## cubic Zn4Te3O (P-43m)
SevenNet-0 (machine-learned potential) results
remark: without LO-TO splitting
maximum zone-center phonon frequency (no LO-TO splitting): 259 cm^-1

## Si5C (Imm2)
DFT (PBEsol) results
calculated bandgap: 0.0 eV

## trigonal ordered In0.5Ga0.5N (P3m1), P = 3 GPa
DFT (PBEsol) results
remark: without LO-TO splitting
maximum zone-center phonon frequency (no LO-TO splitting): 663 cm^-1

## tetragonal Zn2SnO4 (I4_1/amd), P = 9 GPa
r2SCAN meta-GGA results
volumetric mass density: 7.361 g/cm^3
⟨dNN⟩: 2.025 Å
avg. NN distance at the Sn site (4 neighbors): 2.005 Å
measured: Zn2SnO4 (spinel, Fd-3m) at ambient pressure: density = 6.393 g/cm³ (X-ray density)

## NiPt5Cu4Ga2 (C2/m), at 12 GPa
DFT (PBEsol) results
electronic DOS in a window of about ±0.4 eV centered on the Fermi energy: 0.417 states/eV per atom

## monoclinic NaZrPO5 (C2/c)
r2SCAN+D3(BJ) results
mean electronic dielectric constant ε∞: 3.165
zero-frequency electronic refractive index (directional average): 1.779

## monoclinic Na3AgAu2F6 (C2/m)
SCAN0 results
remark: doubtful: it includes the strain energy of another functional's geometry
formation energy referenced to the C2/m phases of NaAgF2 and NaAuF2: -15.86 meV atom⁻¹

## tetragonal AlGe2Sb (I-42d)
r2SCAN meta-GGA results
lowest zone-center optical phonon frequency (negative if imaginary): 67.62 cm^-1

## monoclinic Mg3Ta2NbN6 (C2/m)
DFT (PBEsol) results
atomic volume: 10 Å3/atom

## monoclinic V3Zn6Al2Ga (C2/m), (001) plane strained biaxially by -2.25%, remaining dimensions unchanged
optB86b-vdW results
electronic DOS in a window of about ±0.4 eV centered on the Fermi energy: 0.371 states/eV per atom

## BaSe3 (Cmcm)
r2SCAN meta-GGA results
hole conductivity effective mass (directional harmonic mean): 0.413 m₀
G_Hill: 8.53 GPa
isotropic Young's modulus in the Voigt–Reuss–Hill (VRH) scheme: 22.45 GPa
ν_VRH: 0.315
vL (polycrystal): 2.641 km s⁻¹

## rhombohedral Sr2HgO3 (R-3m)
r2SCAN meta-GGA results
enthalpy of formation: -2.2 eV atom⁻¹

## InAl3P4 (Pmm2)
r2SCAN+D3(BJ)-ATM results
lowest zone-center optical phonon frequency (negative if imaginary): 84.41 cm^-1
mean electronic dielectric constant ε∞: 7.809
zero-frequency electronic refractive index (directional average): 2.795

## NaHgBiBr3Cl3 (P1)
SOGGA results
conduction-band effective mass: 1.54 m₀

## NbAsP (C2/m)
r2SCAN meta-GGA results
G_Hill: 100.7 GPa
isotropic Young's modulus in the Voigt–Reuss–Hill (VRH) scheme: 245.2 GPa
ν_VRH: 0.218
vL (polycrystal): 6.608 km s⁻¹
S-wave velocity of the polycrystalline material: 3.969 km s⁻¹
Debye temperature derived from elastic moduli: 506.2 K

## rhombohedral ordered KBa0.5Sr0.5I3 (R3)
WC results
remark: doubtful: it includes the strain energy of another functional's geometry
enthalpy of formation: -1.8 eV atom⁻¹

## trigonal ordered Ge0.25Si0.75 (P3m1), P = 8 GPa
HSE06 hybrid DFT results
calculated minimum direct energy gap: 1.619 eV

## InGa2AsSb2 (P3m1), -1.5% biaxial strain in the (10-10) plane
HSE06 hybrid DFT results
atomic volume: 28 Å3/atom

## CuV2Te4 (C2/m)
r2SCAN meta-GGA results
electronic DOS in a window of about ±0.2 eV centered on the Fermi energy: 0.412 states/eV per atom
near-EF spin polarization: 25.21 %
max. atomic spin moment ms: 2.093 μB

## Mo2Si2C (P63/mmc), on the lattice of Mo2Ga2C
r2SCAN+rVV10+SOC results
electronic DOS in a window of about ±0.2 eV centered on the Fermi energy: 0.636 states/eV per atom

## rhombohedral ScZn3AlO6 (R3m)
PET-MAD-S 1.6+D3(BJ) (machine-learned potential) results
atomic volume: 11 Å3/atom

## monoclinic Ta3Nb3As3Sb2P (C2)
HSE06 hybrid DFT results
formation energy referenced to the Imm2 phases of TaNbAsP and TaNbAsSb: 40.26 meV atom⁻¹

## MgZn4S3Te2 (Imm2), +2% uniaxial strain along [100]
r2SCAN meta-GGA results
remark: without LO-TO splitting
maximum zone-center phonon frequency (no LO-TO splitting): 350 cm^-1

## BaRuP (P4/nmm)
MACE-MPA-0 (machine-learned potential) results
G_Hill: 16.99 GPa
isotropic Young's modulus in the Voigt–Reuss–Hill (VRH) scheme: 43.84 GPa
C11: 117.3 GPa
C12: 40.94 GPa
C13: 9.41 GPa
C33: 32.57 GPa

## tetragonal Ca2ZnNSb (P4/mmm)
HSE12 results
C33: 142.1 GPa
C44: 64.97 GPa
ν_VRH: 0.204
vL (polycrystal): 5.493 km s⁻¹
S-wave velocity of the polycrystalline material: 3.350 km s⁻¹
Debye temperature derived from elastic moduli: 405.4 K

## monoclinic ordered Ta0.5Nb0.5W0.5Mo1.5 (Pm)
SG4 results
atomic volume: 16 Å3/atom

## RbBiIn2Cl6 (R3)
SevenNet-l3i5 (machine-learned potential) results
C44: 5.61 GPa
ν_VRH: 0.386
vL (polycrystal): 2.365 km s⁻¹
S-wave velocity of the polycrystalline material: 1.018 km s⁻¹
Debye temperature derived from elastic moduli: 102.4 K

## trigonal Cd2Al2Se3Te2 (P-3m1)
HSE06+D3 results
calculated minimum direct energy gap: 1.883 eV

## hexagonal CsZnSb (P6_3/mmc)
PET-MAD-S 1.6 (machine-learned potential) results
atomic volume: 36 Å3/atom

## rock-salt MgSe (Fm-3m)
DFT (PBEsol) results
atomic volume: 20 Å3/atom

## tetragonal TiIn3 (I4/mmm)
HSE12s results
remark: without LO-TO splitting
maximum zone-center phonon frequency (no LO-TO splitting): 201 cm^-1

## double perovskite Sr2AlTaO6, P = 5 GPa
HSE06 hybrid DFT results
unit cell dimension a: 7.720 Å
volumetric mass density: 6.919 g/cm^3
⟨dNN⟩: 2.068 Å
minimum distance from Sr to its nearest neighbors: 2.729 Å
largest Sr–ligand distance in the first coordination shell: 2.729 Å
volumetric strain: -2.485 %
measured: Sr2AlTaO6 (Fm-3m) at ambient pressure: a = 7.795 Å (polycrystal)